formula	symmetry	case	method	remark	result	experiment
Pb₃MgTeS₂Se	P1	under 1.5 GPa	SCAN0	-	calculated band gap 1.66 eV	-
TiMnPd6	P4/mmm	-	BEEF-vdW	-	formation energy from the elements -0.44 eV atom⁻¹	-
PtNiTa	C2/m	+3% (001) biaxial strain, out-of-plane dimension fixed	r²SCAN	-	average DOS within approximately ±0.4 eV of the Fermi level 0.432 states/eV per atom; strain energy 44.18 meV/atom; average of the two in-plane principal stresses (tension taken as positive) 14.73 GPa	-
AgNaI₆	P1̄	-	r²SCAN	-	mean atomic volume 44.7 A^3/atom	-
Hf4TaC5	I4/m	-	PET-OMat-S (machine-learned potential)	-	softest optical mode frequency at q = 0 (negative if unstable) 135.9 cm^-1	-
PdO₂F₂	P1̄	under 2 GPa	GW (G0W0@r2SCAN)	-	calculated band gap 2.56 eV	-
1T-platinum disulfide	-	+6.75% shear, axes [112̄0] and [0001]	r2SCAN+D3(BJ)	-	strain energy 6.976 meV/atom; shearing stress (τ) 1.766 GPa	-
CuCo₅MoTa	P4/mmm	-	MACE-MPA-0 (machine-learned potential)	-	softest optical mode frequency at q = 0 (negative if unstable) 120.7 cm^-1	-
Al₃In₂N₅	C2/m	(001) plane strained biaxially by +2%	r²SCAN	-	calculated band gap 2.56 eV	-
Ag₄CdAs₂	R3̄m	-	vdW-DF-cx	-	average DOS within approximately ±0.2 eV of the Fermi level 0.206 states/eV per atom	-
Ti₃Y₅N₈	I4/mmm	58% unlike-species pairs, C2/m ordering	SevenNet-0 (machine-learned potential)	-	bulk modulus B 180 GPa	-
RbK₂AsF₆	Fm3̄m	-	DFT-LDA	-	mean atomic volume 18.4 A^3/atom	-
RhCoCl₆	R3̄	under 6 GPa	r²SCAN	doubtful: the run may have ended in a false, metastable or unconverged electronic or spin state	magnetization M 0.49 μB per atom	-
Al₆Ir₅	Immm	-	HSE	-	average DOS within approximately ±0.4 eV of the Fermi level 0.202 states/eV per atom	-
ZnCuRuMg	Pmmm	-	RPA@r2SCAN	-	formation energy from the elements -0.10 eV atom⁻¹	-
PtO	Fm-3m	-	r²SCAN	-	mean atomic volume 12.0 A^3/atom	PtO (P42/mmc): volume 12.34 Å³/atom (diffraction)
GeSi₆C	Amm2	-	MS0	doubtful: it includes the strain energy of another functional's geometry	formation energy from the elements 0.26 eV atom⁻¹	-
IrTi₃	Immm	-	GGA-PBEsol	-	bulk modulus B 174 GPa	-
Cu₈PtFe₂	C2/m	-	PET-OMat-S (machine-learned potential)	-	formation energy from the elements 0.03 eV atom⁻¹	-
PbHg5S4Se2	P3m1	-	PBE0	doubtful	calculated minimum vertical band gap 1.044 eV	-
PdCr	P4/mmm	-	DFT-LDA	doubtful: it includes the strain energy of another functional's geometry	formation energy from the elements 0.15 eV atom⁻¹	-
Pd₇Rh₂	Fmmm	-	SevenNet-l3i5 (machine-learned potential)	-	formation energy from the elements 0.04 eV atom⁻¹	-
InGa3S4	R3m	-	MS0	doubtful: it includes the strain energy of another functional's geometry	formation energy from the elements -0.61 eV atom⁻¹	-
HgK₂SiTe₄	I4̄2m	-	r²SCAN	-	calculated band gap 1.06 eV	-
AlGa₂Sb₃	Cm	-	HSE06@PBE	-	calculated band gap 0.80 eV	-
ZnMgO₂	Cm	(001) plane strained biaxially by -0.8%	GGA-PBEsol	-	mean atomic volume 11.8 A^3/atom	-
TiHfZrTaSe8	Cm	at 1 GPa	r2SCAN+D3(BJ)	-	calculated band gap 0.00 eV	-
Ni₃Pt₂Co₃Fe₈	Amm2	-	r²SCAN	doubtful: it includes the strain energy of another functional's geometry	formation energy from the elements -0.10 eV atom⁻¹	-
CdPb₄S₅	R3̄m	-	PET-MAD-S 1.6 (machine-learned potential)	-	bulk modulus B 60 GPa	-
GaZnMg	P6₃/mmc	-	r²SCAN	-	calculated band gap 0.00 eV	-
La₄PSe₃	I4/mmm	(001) plane strained biaxially by +0.75%	PET-MAD-S 1.6 (machine-learned potential)	-	strain energy 1.805 meV/atom; average of the two in-plane principal stresses (tension taken as positive) 1.342 GPa	-
Tl₆Co₅Mn	Cmmm	-	optPBE-vdW	-	magnetization M 0.61 μB per atom	-